DFT results

CaYIn4 (Pmmm) by r²SCAN => occupation n_4d per Y atom 2.2, occupied Y 4d band centre relative to EF -1.95 eV, occupation n_5s per In atom 1.1, occupied In 5s band centre relative to EF -6.16 eV, occupation n_5p per In atom 2.3, occupied In 5p band centre relative to EF -2.87 eV
monoclinic Cs3Ba2NpS6 (#12) by r²SCAN+rVV10 => Vzz(Ba) 8.17 ×10²¹ V/m², Ba-site field-gradient asymmetry parameter 0.16, magnitude of the Ba quadrupole coupling constant 46.6 MHz, highest Ba NQR frequency 23.4 MHz
monoclinic CuPd3F9 (#9) by r²SCAN shifted to the HSE06 gap => calculated E_onset − Eg 0.02 eV, lowest photon energy with direct absorption coefficient α_dir ≥ 10 μm⁻¹ 2.52 eV, optical absorption coefficient for vertical transitions at a wavelength of 589 nm 0.00 per μm, theoretical maximum power conversion efficiency of a 0.5 μm thick solar cell from direct absorption 12.0 %
tetragonal CeBiPuO2 (#107) by r²SCAN => occupation n_2p per O atom 4.6, occupied O 2p band centre relative to EF -5.00 eV
hexagonal YbCN3H3 (#176) by r²SCAN => average volume per atom 10.1 Å^3/atom [experimental value: volume = 9.99 Å³/atom (293 K, diffraction)]
monoclinic GaSe2 (#6) by r²SCAN+rVV10 => linear pressure coefficient of Eg 7.2 meV/GPa, calculated slope of Eg versus the natural logarithm of volume -0.16 eV, calculated logarithmic volume derivative of the minimum direct bandgap -0.32 eV, bulk modulus of elasticity 22.3 GPa
trigonal Ba3Rh2HfO9 (#164) by r²SCAN => Bader partial charge averaged over Ba sites 1.59 e, Bader partial charge averaged over Rh sites 1.63 e, Bader partial charge averaged over Hf sites 2.63 e, Bader partial charge averaged over O sites -1.18 e
orthorhombic Rb2GaB5O10·4H2O (#20) by r²SCAN => magnitude of the Ga quadrupole coupling constant 8.93 MHz, highest Ga NQR frequency 5.04 MHz
tetragonal BaMg2Sn2O7 (#139) by r²SCAN => mean Ba Bader volume 22.1 Å^3, mean Mg Bader volume 4.6 Å^3, mean Sn Bader volume 9.5 Å^3, mean O Bader volume 13.9 Å^3
Pd3Te2 (Ibam) by r²SCAN => optical dielectric constant (real part, 633 nm) -6.2, imaginary part of the relative permittivity at 633 nm 14
monoclinic Pb2Ge(SeO3)4 (#14) by r²SCAN => minimum Se–O interatomic distance 1.67 Å, minimum Ge–O interatomic distance 1.88 Å, minimum Pb–O interatomic distance 2.35 Å
trigonal manganese antimonate (#162) by HSE06 => magnitude of the largest Mn magnetic moment within atomic spheres 4.38 μB [experimental value: MnSb2O6 (P321): ordered moment = 4.12 μB (for Mn, 6 K, neutron powder diffraction)]
Np2AsN2 (P-3m1) by r²SCAN => Vzz(As) 1.41 ×10²¹ V/m², As-site field-gradient asymmetry parameter 0.62, magnitude of the As quadrupole coupling constant 10.6 MHz, highest As NQR frequency 5.61 MHz, Vzz(N) -0.12 ×10²¹ V/m², N-site field-gradient asymmetry parameter 0.51
orthorhombic Na2AuBi (#63) by r²SCAN + spin-orbit coupling => valence-band spin-splitting energy 0.00 meV, valence-band linear Rashba/Dresselhaus spin-splitting coefficient 0.00 eV Å, conduction-band spin splitting 0.00 meV, CB spin-splitting coefficient α 0.00 eV Å
rhombohedral TlAg2RhF6 (#148) by r²SCAN => occupation n_6s per Tl atom 1.9, centre of gravity of the occupied Tl 6s states with respect to the top of the valence band -3.24 eV, occupation n_6p per Tl atom 0.5, centre of gravity of the occupied Tl 6p states with respect to the top of the valence band -4.37 eV, occupation n_4d per Ag atom 9.9, centre of gravity of the occupied Ag 4d states with respect to the top of the valence band -1.73 eV
tetragonal Pd5BiSe2 (#139) by r²SCAN+rVV10 => resistivity × MFP, worst axis 44.3 ×10⁻¹⁶ Ω m²
C26H32Cl4N4O2Pt (P-1) by r²SCAN+rVV10 => mean N Bader volume 13.3 Å^3, mean H Bader volume 6.8 Å^3, mean Pt Bader volume 13.9 Å^3, mean C Bader volume 9.3 Å^3, mean O Bader volume 13.2 Å^3, mean Cl Bader volume 28.0 Å^3
trigonal Ag5Ge2O6 (#162) by r²SCAN => average imaginary part of the interband relative permittivity (800–2500 nm) 4.6
monoclinic Sc4SiTeSe2 (#10) by r²SCAN => average imaginary part of the interband relative permittivity (800–2500 nm) 8.2
orthorhombic Ce3O4Br (#63) by HSE06 => calculated band gap 2.85 eV
tetragonal CoGaRhO4 (#91) by HSE06 => calculated minimum direct band gap 3.59 eV
hexagonal Sr2Mg6Sn3 (#189) by r²SCAN => calculated electronic band gap Eg with SOC included 0.00 eV
tetragonal Pd6BiTe (#123) by r²SCAN => occupation n_4d per Pd atom 9.3, occupied Pd 4d band centre relative to EF -2.72 eV, occupation n_6s per Bi atom 1.7, occupied Bi 6s band centre relative to EF -11.54 eV, occupation n_6p per Bi atom 2.9, occupied Bi 6p band centre relative to EF -4.76 eV
trigonal KCaNpBr6 (#163) by r²SCAN+U => mean K Bader volume 23.4 Å^3, mean Ca Bader volume 13.8 Å^3, mean Np Bader volume 22.4 Å^3, mean Br Bader volume 45.2 Å^3
triclinic Sc13Hf2 (#2) by r²SCAN => formation enthalpy 0.09 eV/atom
monoclinic Ca3Pt2As4 (#12) by r²SCAN => shear modulus 35.9 GPa, Young's modulus of elasticity 93.3 GPa, Poisson coefficient 0.30, density ρ 6.89 g/cc, bulk modulus of elasticity 70.0 GPa, A^U 1.3
orthorhombic Ca2ZnO3 (#71) by r²SCAN => stiffness matrix element C44 71.3 GPa, stiffness matrix element C55 3.9 GPa, stiffness matrix element C66 77.8 GPa
tetragonal Fe3Rh4Sn (#123) by r²SCAN => unscreened plasma frequency 3.25 eV, square root of the mean-square Fermi velocity 4.02 ×10⁵ m/s, figure of merit ρ0λ 20.1 ×10⁻¹⁶ Ω m², min. plasma freq. 2.31 eV, Drude plasma energy (maximum over directions) 4.59 eV, ρ × λ (best axis) 10.3 ×10⁻¹⁶ Ω m²
triclinic RbMn(CO3)2 (#2) by r²SCAN+U => minimum C–O interatomic distance 1.26 Å, minimum Mn–O interatomic distance 1.94 Å, minimum Rb–O interatomic distance 2.86 Å
RhAuZn2 (I4/mmm) by r²SCAN => 4d-projected local density of states at the Fermi level per eV per rhodium atom 0.33, 5d-projected local density of states at the Fermi level per eV per gold atom 0.036, 3d-projected local density of states at the Fermi level per eV per zinc atom 0.008
monoclinic TlVAsO6 (#5) by r²SCAN => average volume per atom 11.3 Å^3/atom
orthorhombic Cs2Bi2ZnS5 (#62) by r²SCAN shifted to the HSE06 gap + spin-orbit coupling => calculated E_onset − Eg 0.08 eV, lowest photon energy with direct absorption coefficient α_dir ≥ 10 μm⁻¹ 2.52 eV, optical absorption coefficient for vertical transitions at a wavelength of 589 nm 5.2 per μm, theoretical maximum power conversion efficiency of a 0.5 μm thick solar cell from direct absorption 24.2 %